First-principles data

## KNi2AlO6 (P-31m)
HSE06 results
calculated energy band gap: 3.3 eV

## La2O3 (Pnma)
r²SCAN results
calculated energy band gap: 2.9 eV
measured: La2O3 (P-3m1): band gap = 5.4 eV (single crystal, optical absorption edge)

## orthorhombic MnOs (Pnma, #62)
r²SCAN results
calculated energy band gap: 0.0 eV

## Ra2LaBiO6 (C2/m)
PBEsol results
calculated energy band gap: 2.1 eV

## monoclinic Mn2O3 (C2/c, #15)
HSE06 results
calculated energy band gap: 2.4 eV
measured: Mn2O3 (ζ, perovskite, P-1): band gap = 0.45 eV (direct)

## tetragonal Li2RaZrS4 (I-42m, #121)
r²SCAN results
calculated energy band gap: 3.2 eV

## tetragonal BaPbMgF6 (I4mm, #107)
HSE06 results
calculated energy band gap: 6.2 eV

## trigonal Bi2Ge2Se5 (P-3m1, #164)
HSE06 results
calculated energy band gap: 0.8 eV

## NbS (Pnma), no spin
r²SCAN results
calculated energy band gap: 0.0 eV

## cubic Rb2PbCl6 (Fm-3m, #225)
DD-r²SCANH with spin-orbit coupling results
calculated energy band gap: 3.6 eV

## monoclinic Na2RuIrO6 (P21/c, #14)
r²SCAN+rVV10 results
calculated energy band gap: 0.0 eV

## trigonal Ra2SeBr2 (P-3m1, #164)
HSE06 results
calculated energy band gap: 3.9 eV

## orthorhombic AgNO2 (Imm2, #44)
r²SCAN+rVV10 results
calculated energy band gap: 1.4 eV

## tetragonal Ag2B3AsS8 (P-4, #81)
r²SCAN results
calculated energy band gap: 0.9 eV

## CrAlP2 (I-42d)
r²SCAN results
calculated energy band gap: 0.0 eV

## monoclinic V2O2(SO4)3 (C2, #5)
r²SCAN+U+rVV10 results
calculated energy band gap: 1.4 eV

## triclinic ThTaO4Cl (P-1, #2)
HSE06 results
calculated energy band gap: 6.0 eV

## Pb2GeCl6 (P31m)
r²SCAN+rVV10 results
calculated energy band gap: 2.7 eV

## Li8Tc6O25 (P1)
GW (G₀W₀@r²SCAN) results
calculated energy band gap: 4.1 eV

## monoclinic CsFeSnS4 (Cm, #8)
r²SCAN+rVV10 results
calculated energy band gap: 1.1 eV

## orthorhombic Ba4PbBr10 (Immm, #71)
r²SCAN+rVV10 results
calculated energy band gap: 4.0 eV

## Rb2Zn3TeS3 (P21/c)
HSEsol results
calculated energy band gap: 3.4 eV

## trigonal KLiBeF4 (P31c, #159)
DD-r²SCANH results
calculated energy band gap: 13.6 eV

## BaRh2Sb2 (I4/mmm), no spin
r²SCAN results
calculated energy band gap: 0.0 eV

## CdRe3N6 (R3)
PBE results
calculated energy band gap: 0.0 eV

## monoclinic La3AcN2Te3 (Cm, #8)
HSE06 with spin-orbit coupling results
calculated energy band gap: 1.4 eV

## rhombohedral AgCl (R3m, #160)
HSE06 results
calculated energy band gap: 0.7 eV
measured: AgCl (phase not stated): band gap = 3.2 eV (50 K)

## trigonal La2BiH3 (P-3m1, #164)
HSE06 with spin-orbit coupling results
calculated energy band gap: 0.8 eV

## norsethite BaMg(CO3)2 (R-3m, #166)
HSE06 results
calculated energy band gap: 6.0 eV

## tetragonal BaAl2O4 (I-4, #82)
HSE06 results
calculated energy band gap: 5.9 eV
measured: BaAl2O4 (P63): band gap = 5.8 eV (approximate)

## BePO2N (Cc)
HSE06 results
calculated energy band gap: 8.0 eV

## triclinic SbCl5·H2O (P1, #1)
HSE06 results
calculated energy band gap: 3.8 eV